DFT results

According to hybrid DFT (HSE06), hexagonal Dy(OH)3 (remark: 4f levels left out) has a computed band gap of 5.54 eV.
At the G0W0@r²SCAN level, CsKSe2 in Pmc21 shows a computed band gap by G0W0 of 3.13 eV.
According to DFT (r2SCAN), tetragonal CuAs2O4 in P42/mbc, no. 135 has a formation energy of -1.13 eV per atom.
At the vdW-DF-cx level, Hf2CBi2 in R-3m shows a density of 12.10 g/cm³, an energy above competing phases of -64 meV/atom and a states at Fermi level of 0.35 per eV per atom.
According to DFT (r2SCAN), rhombohedral YCu8 in R-3m, no. 166 has a bulk modulus of 133 GPa.
At the r²SCAN+rVV10 level, the (0001) surface of W2Te3Se in P63/mmc shows an ionization energy of 4.89 eV.
According to DFT (r2SCAN), cubic NiGaSn in F-43m, no. 216 has a volume of 17.2 Å³ per atom.
According to r²SCAN+U, monoclinic PdCrO4 in C2/c, no. 15 has a bulk modulus of 27 GPa.
At the r²SCAN+rVV10 level, rhombohedral Rb3BiSe3 in R3m, no. 160 shows a formation energy of -1.05 eV per atom.
According to DFT (r2SCAN), orthorhombic KPd2As2 in Pnma, no. 62 has a magnetic moment of 0.00 μB per atom.
At the DFT (r2SCAN) level, the (110) tetragonal Cu3Al2 surface in I4/mmm, no. 139 (slab: large) shows an adsorption energy of Cl by r2SCAN of -0.95 eV.
According to DFT (r2SCAN), orthorhombic Li6Ba8Mg2NF23 in Immm, no. 71 has a bulk modulus of 79 GPa.
Measurements on ZrN (Fm-3m) find a formation enthalpy of -364.91 kJ/mol (298 K). At the DFT (r2SCAN) level, ZrN in P63/mmc shows a formation energy of -1.81 eV per atom.
As measured, SrRuO3 (Pnma) has a volume of 12.08 Å³/atom (diffraction). According to DFT (r2SCAN), orthorhombic SrRuO3 in C2221, no. 20 has a volume of 12.7 Å³ per atom.
At the DFT (r2SCAN) level, tetragonal NbMn6FeAs2 in P4mm, no. 99 shows a magnetic moment of 1.48 μB per atom.
At the DFT (r2SCAN) level, orthorhombic Mg2In2O5 in Pbam, no. 55 shows a volume of 11.0 Å³ per atom.
At the a learned potential, on slabs that it relaxed and DFT didn't level, rhombohedral Sr4IrO6 in R-3c, no. 167 shows a mean surface energy of the equilibrium shape, from slabs that a learned potential relaxed and DFT didn't of 1.16 J/m², a share of the equilibrium shape on its main form of face, from slabs that a learned potential relaxed and DFT didn't of 50 %, a flatness of the equilibrium shape, from slabs that a learned potential relaxed and DFT didn't of 1, an elongation of the equilibrium shape, from slabs that a learned potential relaxed and DFT didn't of 1.46 and a sphericity of the equilibrium shape, from slabs that a learned potential relaxed and DFT didn't of 0.93.
According to r²SCAN+rVV10, cubic NaLi3Mg4Sb4 in P-43m, no. 215 has a magnetic moment of 0.00 μB per atom.
According to hybrid DFT (HSE06), rhombohedral Y15CuTi15WO56 in R-3m, no. 166 has a computed band gap with spin-orbit coupling of 1.85 eV.
At the DFT (r2SCAN) level, the (310) cubic ScMo3 surface in Fm-3m, no. 225 shows a surface energy of 2.14 J/m².
At the DFT (r2SCAN) level, rhombohedral Ba3BeO4 in R-3c, no. 167 shows an electronic permittivity of 3.72, a lowest optical vibration at Γ of 59 cm⁻¹ and a highest vibration at Γ, with the longitudinal shift of 936 cm⁻¹.
According to DFT (r2SCAN), orthorhombic Sn2GeMo3O12 in Pnma, no. 62 has a formation energy of -1.85 eV per atom.
At the DFT (r2SCAN) level, RuIr4Pd2Hg3Ga6 in Pmmm shows a density of 13.99 g/cm³, an energy above competing phases of 35 meV/atom, a cohesive energy of 4.22 eV/atom and a states at Fermi level of 0.23 per eV per atom.
According to BEEF-vdW, on RPBE's structures, the (10-11) rhombohedral Pd3Se2 surface in R32, no. 155 (slab: large) has an adsorption energy of C by BEEF-vdW of 3.26 eV, an adsorption energy of CH3 by BEEF-vdW of 1.00 eV and an adsorption energy of C less that of CH3 by BEEF-vdW of 2.26 eV.